Computed values

compound & space group & theory & result & lab value \\
\hline
Na$_3$Y$_3$NpTe$_8$ & R$\bar{3}$m, No. 166 & r²SCAN+rVV10 & N$_v$ at 300 K 2.6e+19 cm⁻³; valence-band separation E$_{v1}$ − E$_{v2}$ within the VBM spin channel 0.00 eV; energy offset to the valence-band maximum of the other spin channel 0.18 eV & - \\
Mg$_7$PtGe$_2$ & P3m1, No. 156 & DFT (r2SCAN) & ρλ along the worst axis 31.6 ×10⁻¹⁶ Ω m² & - \\
TlCrBr3 & Pm-3m & r²SCAN+U+rVV10 & ω$_p$ 2.47 eV; root-mean-square Fermi velocity 6.44 ×10⁵ m/s; λ × ρ$_0$ 53.2 ×10⁻¹⁶ Ω m²; transport spin polarization 100 % & - \\
LaCu4Zn & F-43m & DFT (r2SCAN) & smallest copper–copper separation d$_{min}$ 2.50 angstrom; nearest-neighbour bond length d(Cu–Zn) 2.99 angstrom; nearest-neighbour bond length d(La–Cu) 3.00 angstrom & - \\
YPd$_2$Sn & P2$_1$/m, No. 11 & DFT (r2SCAN) & bulk modulus B$_0$ 95 GPa & - \\
Na$_4$SrAs$_2$ & R$\bar{3}$m, No. 166 & r²SCAN+rVV10 & electron effective mass for density of states calculations 0.12 m₀; effective density of states in the conduction band at 300 K 1.1e+18 cm⁻³; energy separation to the next conduction band 1.89 eV; hole effective mass 0.75 m₀; m$_h$* (DOS) 2.4 m₀; N$_v$ at 300 K 9.3e+19 cm⁻³ & - \\
Cs$_2$TcF$_6$ & P$\bar{3}$m1, No. 164 & DFT (r2SCAN) & elastic tensor component C$_{11}$ 47.2 GPa; elastic tensor component C$_{12}$ 20.5 GPa; elastic tensor component C$_{13}$ 16.9 GPa; elastic tensor component C$_{33}$ 32.0 GPa; elastic tensor component C$_{44}$ 12.9 GPa; elastic tensor component C$_{14}$ -3.5 GPa & - \\
HfZr$_2$Ni$_2$Pd$_2$P$_4$ & Pm, No. 6 & DFT (r2SCAN) & total DOS at the Fermi energy calculated with SOC 0.18 per eV per atom & - \\
Pt$_5$RhTe$_{12}$ & C2/m, No. 12 & r²SCAN+rVV10 & total DOS at the Fermi energy calculated with SOC 0.15 per eV per atom & - \\
Sc$_2$ZnIn$_3$ & Fmmm, No. 69 & DFT (r2SCAN) & shear modulus G 45.3 GPa; elastic modulus 113 GPa; Poisson ratio 0.25; mass per unit volume 6.51 g/cm³; bulk modulus under hydrostatic loading 74.5 GPa; universal elastic anisotropy index 0.09 & - \\
MnNi$_4$In & F$\bar{4}$3m, No. 216 & DFT (r2SCAN) & real part of the dielectric constant at a wavelength of 633 nm -7.1; ε$_2$ at 633 nm 18 & - \\
Y$_7$Ta$_3$O$_{18}$ & P$\bar{1}$, No. 2 & DFT (r2SCAN) & elastic tensor component C$_{45}$ -14.2 GPa; elastic tensor component C$_{46}$ -6.0 GPa; elastic tensor component C$_{56}$ -1.3 GPa & - \\
Hf$_2$ZrPd$_2$Cu$_2$As$_4$ & Pm, No. 6 & DFT (r2SCAN) & nearest-neighbour bond length d(Cu–As) 2.38 angstrom; nearest-neighbour bond length d(Pd–As) 2.49 angstrom; nearest-neighbour bond length d(Hf–As) 2.63 angstrom; nearest-neighbour bond length d(Zr–As) 2.73 angstrom & - \\
Y$_5$Si$_2$Se$_2$ & Cmce, No. 64 & DFT (r2SCAN) & density of electronic states at ε$_F$ 0.63 per eV per atom & - \\
Sr$_2$GeSe$_4$ & P2$_1$/m, No. 11 & r²SCAN+rVV10 & cell volume per atom 28.1 Å³/atom & Sr2GeSe4 (Ama2): volume = 28.70 Å³/atom (diffraction) \\
BaFeCr$_2$O$_8$ & P$\bar{1}$, No. 2 & r²SCAN+U & antiferromagnetic-to-paramagnetic transition temperature 7.6 K; molecular-field ordering temperature 26 K; Weiss temperature 19 K; total magnon bandwidth W$_{mag}$ 6.2 meV; highest magnon speed 0.95 km s⁻¹ & - \\